DFT results

With r2SCAN meta-GGA, we obtain for PdPtSn8 (space group C222) (+1.5% uniaxial strain along [100]) a volume of 24 Å³ per atom.

With PBE+D3(BJ), we obtain for MgCuPCl (space group R3m) a lattice constant a of 3.649 Å, a lattice constant c of 19.60 Å, a density of 3.400 g/cm³ and a mean distance to the nearest neighbour of 2.370 Å.

Calculations on stishovite (silicon(IV) oxide) (ε_[110] = +2.4%, uniaxial) with DFT (PBE) (remark: without LO-TO splitting) yield a highest zone-center phonon frequency of 885 cm⁻¹. Measurements on unstrained SiO2 (rutile (stishovite), P42/mnm) find a highest zone-centre phonon of 967 cm⁻¹ (Raman scattering).

With DFT (PBEsol), we obtain for BaSnZrNbO6 (space group F-43m) a volume of 14 Å³ per atom.

With MACE-MPA-0 (machine-learned potential), we obtain for Mg2TiGeO6 (space group R3) (+1.6% (0001) biaxial strain) a volume of 11 Å³ per atom.

With Tersoff (force field), we obtain for 4H-SiC (space group P63mc) (+4.5% biaxial strain in the (0001) plane) a volume of 11 Å³ per atom. When unstrained SiC (R3m) is measured, the volume is 10.33 Å³/atom (diffraction).

With r2SCAN meta-GGA, we obtain for VSi (space group Fm-3m) a density of states at the Fermi level of 0.917 states/eV per atom and a mean Fermi velocity of 4.037 10⁵ m/s.

With DFT (PBEsol), we obtain for gallium(III) phosphate (space group I-4) (in the AlPO4 lattice) a mean distance to the nearest neighbour of 1.590 Å and a mean distance from the Ga site to its 4 nearest neighbours of 1.827 Å.

With PET-OMat-S (machine-learned potential), we obtain for In6N2As3Sb (space group P3m1) (ε_[11-20] = -2%, uniaxial) an energy relative to the unstrained cell of 1.584 meV/atom and a uniaxial stress, positive in tension of -0.959 GPa.

Calculations on ScInBN3 (space group P-3m1) with PET-OMAD-S (machine-learned potential) (remark: without LO-TO splitting) yield a highest zone-center phonon frequency of 722 cm⁻¹.

With DFT (PBE), we obtain for HfWO4 (space group C2/m) a volume of 13 Å³ per atom.

With MACE-MPA-0 (machine-learned potential), we obtain for KSrZrNbO6 (space group P42/mmc) a formation energy of -3.0 eV per atom.

With PET-OMAD-S (machine-learned potential), we obtain for Ca6As3Br2Cl (space group P31m) a formation energy of -1.6 eV per atom.

With r2SCAN meta-GGA, we obtain for MoAg (space group Cmmm) (-1% (100) biaxial strain) a volume of 16 Å³ per atom.

With DFT (PBEsol), we obtain for Co3PtSi4 (space group R3) (ε_[0001] = -1%, uniaxial) a density of states within about 0.2 eV of the Fermi level of 0.442 states/eV per atom.

With r2SCAN meta-GGA, we obtain for CsCu2Br3 (space group Cmcm) (ε_[010] = +0.5%, uniaxial) a longest distance from Cs to its first shell of neighbours of 3.844 Å and a mean transverse strain of -0.123 %.